How well do first-principles methods describe Th3Ge2 (P4/mbm)?

Volume. Calculations give 26.69 Å³/atom with PET-OMat-S (machine-learned potential), 26.6 Å³/atom with GGA-PBE, 26.82 Å³/atom with SevenNet-l3i5 (machine-learned potential), 26.62 Å³/atom with r²SCAN, 25.54 Å³/atom with GGA-PBEsol, 26.28 Å³/atom with r2SCAN+rVV10 and 26.61 Å³/atom with r2SCAN+SOC. Measurements give 26.51 Å³/atom (diffraction).

Lattice constant c. Calculations give 4.165 Å with r²SCAN. Experiment gives 4.167 Å (x-ray diffraction).

Density. Calculations give 10.63 g/cm³ with r2SCAN+rVV10, 10.51 g/cm³ with GGA-PBE and 10.5 g/cm³ with r²SCAN. Measurements give 10.48 g/cm³ (tetragonal).